InAl4P4As (R3m, no. 160), -2% strain applied along the [1-100] axis by TASK → calculated minimum direct band gap 3.219 eV
Cd3Hg2S5 (R3m, no. 160) by r²SCAN → calculated energy gap 0.55 eV
LiTiRhSn (F-43m, no. 216) by DSH → calculated energy gap 1.30 eV
BaS3 (P-421m), +0.5% biaxial strain in the (001) plane by MACE-MPA-0+D3(BJ) (machine-learned potential) → E(ε) − E(0) 0.306 meV atom⁻¹, average in-plane stress (tensile positive) 0.390 GPa
Rb2PdSe2 (Immm) by HSE → calculated minimum direct band gap 2.446 eV
CaAg2In (Fm-3m, no. 225), at 3 GPa by GGA-PBEsol → near-Fermi-level density of states (DOS, window half-width ≈ 0.2 eV) 0.423 states/eV per atom, mean Fermi speed 8.049 10⁵ m/s
Zr3Ti6CN2 (C2/m), +1.6% biaxial strain in the (001) plane by r2SCAN+SOC → volume 15.7 Å³ per atom
Ga4AlN5 (I-4) by LDA → me* 0.21 m_0
Sn2TiSe4Te2 (C2/m), at 4.5 GPa by r2SCAN+D3(BJ) → minimum optical phonon frequency ω_min at the Γ point (imaginary modes negative) 44.07 cm⁻¹
Na3In3Se4S2 (C2/m, no. 12) by SOGGA11 → volume 24.2 Å³ per atom
Ti3AuAl2 (P4/mmm, no. 123) by optPBE-vdW → calculated energy gap 0.00 eV
Y2AgGe (Amm2, no. 38) by GGA-PBEsol → volume 23.3 Å³ per atom
orthorhombic CuGeO3 by r2SCAN+D3(BJ) (remark: not the ground state; doubtful: two programs disagree under rVV10) → unit cell dimension a 8.249 Å, lattice constant b 2.937 Å, length of lattice vector c 4.844 Å, mean nearest-neighbour (NN) distance of germanium for a coordination number of 4 1.760 Å; vs expt.: a = 8.5, b = 2.93, c = 4.8 Å (diffraction, on the paper's own axes)
NaScSe2 (P-3m1) by r²SCAN → average κL at 300 K 4.598 W/m-K, κ_lat ⊥ c at 300 K 5.824 W/m-K, c-axis lattice thermal conductivity at 300 K 2.148 W/m-K, κl,avg (300 K, no isotope scattering) 4.709 W/m-K
B3P2Sb (Imm2) by DD-RSH-CAM → calculated minimum direct band gap 1.357 eV
InBiSe2 (R3m, no. 160) by HSE → volume 30.1 Å³ per atom